DFT results

Compound & Space group & Method & Magnetic moment per atom [Bohr magnetons per atom] & experimental value \\
\hline
Fe2Sn3 & P-4c2, #116 & r2SCAN meta-GGA & 0.00 & - \\
RbPuO3 & Pm-3m, #221 & r2SCAN+U & 0.00 & - \\
YSc4Rh2 & P2_1/m, #11 & r2SCAN meta-GGA & 0.07 & - \\
CoS6F2 & P-1, #2 & r2SCAN+rVV10 & 0.00 & - \\
MnSbO4 & I41md & r2SCAN+U & 0.67 & - \\
K2Ni3F8 & C2/m, #12 & r2SCAN+U & 0.46 & - \\
TlPb2NpCl8 & P2/m, #10 & r2SCAN+U & 0.33 & - \\
Fe3Al2Si & P-3m1, #164 & r2SCAN meta-GGA & 0.00 & - \\
MnCu7 & Fm-3m, #225 & r2SCAN meta-GGA & 0.00 & - \\
FeTe3O7Cl & P2_1/c, #14 & r2SCAN+U+rVV10 & 0.00 & - \\
C14H6CaCuN2O8 & P21/c & r2SCAN+rVV10 & 0.03 & - \\
CrRhSe4 & C2/m, #12 & r2SCAN+rVV10 & 0.00 & - \\
Ag4Ni3Sb2O10 & C2/m, #12 & r2SCAN+U & 0.00 & - \\
MnNbMoO6 & P4_2nm, #102 & r2SCAN+U & 0.00 & - \\
Eu3BiV4O16 & C222, #21 & r2SCAN meta-GGA & 0.75 & - \\
Cr2TaSe6 & C2/m, #12 & r2SCAN+rVV10 & 0.59 & - \\
K2HgF5 & C2/c, #15 & r2SCAN meta-GGA & 0.00 & - \\
K3V2Br2F5 & I4/mmm, #139 & r2SCAN+U & 0.00 & - \\
Na3Bi2MnSe6 & P-1, #2 & r2SCAN+rVV10 & 0.33 & - \\
Mo3Cr3Ga2 & Pmm2, #25 & r2SCAN meta-GGA & 0.09 & - \\
Co2FeGe & P4/mmm, #123 & r2SCAN meta-GGA & 1.47 & Co2FeGe (Fm-3m): saturation moment per atom 1.42 μB (polycrystal, saturation magnetisation at 5 K) \\
Zr3Cu2Zn4 & Cccm, #66 & r2SCAN meta-GGA & 0.02 & - \\
Ti3CrMn4 & P4/mmm & r2SCAN meta-GGA & 0.35 & - \\
V2PdPt3 & Pmm2, #25 & r2SCAN meta-GGA & 0.00 & - \\
Cs2Ag2Cd & R-3m, #166 & r2SCAN+rVV10 & 0.06 & - \\
CuNiPdO4 & Imma, #74 & r2SCAN+U & 0.00 & - \\
Ti3Rh2Pt & P4/mmm, #123 & r2SCAN meta-GGA & 0.00 & - \\
YFe6In6 & Immm & r2SCAN meta-GGA & 1.18 & - \\
Li4CaCu3F12 & Im-3, #204 & r2SCAN meta-GGA & 0.15 & - \\
C10H32CoN6O16S2 & P-1, #2 & r2SCAN+U+rVV10 & 0.04 & - \\
Mn2Fe4Ge2C & Fmmm, #69 & r2SCAN meta-GGA & 0.00 & - \\
La3MnFe8 & R3m, #160 & r2SCAN meta-GGA & 1.81 & - \\